Simulation summary

BaSrSn2N4 (I-4, No. 82) was studied in r²SCAN, where its elastic modulus C44 equals 48.98 GPa, its Poisson's ratio (Hill) equals 0.336, its longitudinal acoustic velocity (polycrystalline average) equals 4.716 km s⁻¹, its polycrystalline shear wave velocity equals 2.343 km s⁻¹ and its Debye temperature from elastic wave velocities equals 299.5 K.
Cd substituting for Mg in MgCuIn4 (I4/mcm, No. 140) (sublattice concentration 1/4) was studied in TM (remark: doubtful: it includes the strain energy of another functional's geometry), where its energy of substitution equals 0.22 eV.
Within r2SCAN+rVV10, TaHf2S4TeSe (Cm, No. 8) is found to have a DOS within ~0.4 eV of EF of 0.447 states/eV per atom and a ΔH_mix relative to TaHf2S4Se2 (Cm) and TaHf2S4Te2 (Cm) of -1.588 meV per atom.
Within DFT-LDA, a (11-20)-oriented surface of Ti2AlC (R3m, No. 160) (9.1 Å thick film) is found to have a DOS within ~0.2 eV of EF of 0.765 states/eV per atom.
Within PET-MAD-S 1.6 (machine-learned potential), a neutral S-on-Se antisite in a sheet of NbWS3Se (36-atom supercell, elemental reference states) is found to have a formation energy E_f of -0.40 eV.
Within GGA-PBEsol, Br substituting for Cl in SrO6Cl2 (Fdd2, No. 43) (sublattice concentration 1/8) is found to have an energy of substitution of 0.36 eV.
Within DFT-LDA, a neutral Sn vacancy in 2H-SnS2 (P-3m1) (27-atom cell) (remark: doubtful: the moment doesn't fit the electron count, so bands are partly filled on this k-mesh) is found to have a net spin magnetization integrated over the cell of 3.782 μB and a highest spin magnetic moment among all atomic sites of 0.590 μB.
Within PET-OMat-S (machine-learned potential), Ta7NbC4 (P3m1, No. 156) is found to have an isotropic shear modulus μ (Hill approximation) of 110.9 GPa, a VRH-averaged elastic modulus E of 286.7 GPa, an elastic modulus C11 of 419.0 GPa, an elastic modulus C12 of 118.3 GPa, an elastic modulus C13 of 139.3 GPa and an elastic modulus C33 of 442.2 GPa.
CrAlSe3 (Cmc2_1, No. 36) was studied in r2SCAN+rVV10, where its highest spin magnetic moment among all atomic sites equals 3.053 μB.
K4ZnSb2 (R-3m, No. 166) was studied in MACE-MPA-0 (machine-learned potential), where its min. optical phonon freq. at Γ (imag. as negative) equals 27.73 cm-1.
Within DFT-LDA, Se substituting for Be in BeO (P42/mnm) (12.5% Se) is found to have a calculated width of the largest electronic gap close to EF of 1.235 eV and a calculated energy of the lowest unoccupied state relative to the highest occupied state of 1.235 eV. As measured, undoped BeO (wurtzite, P63mc) has a band gap of 10.6 eV.
Within GGA-PBEsol, Cu4Si2Te5Se (P1, No. 1) is found to have an average volume per atom of 24.6 Å3/atom.
A neutral Mg vacancy in Mg2Pt5Sb (Pbam) (32-atom cell) was studied in AM05, where its DOS within ~0.4 eV of EF equals 0.327 states/eV per atom.
A neutral H interstitial in Sc2TiMnSi2 (P-4m2) (24-atom cell) was studied in GGA-PBEsol, where its DOS within ~0.4 eV of EF equals 0.764 states/eV per atom, its degree of spin polarisation around EF equals -1.97 %, its net spin magnetization integrated over the cell equals 2.026 μB and its highest spin magnetic moment among all atomic sites equals 1.399 μB.
Within PBEsol+SOC, a film with its surfaces parallel to the (001) planes of Fe2Pd6Ag (around 8 Å in thickness, indices relative to the ordered structure's axes, outermost Fe exchanged for Ni) is found to have a net spin moment of 0.40 μ_B/atom.
An atomically thin sheet of KOsOCl4 (C2/m, No. 12) (2 layers thick) was studied in rVV10, where its workfunction equals 6.93 eV.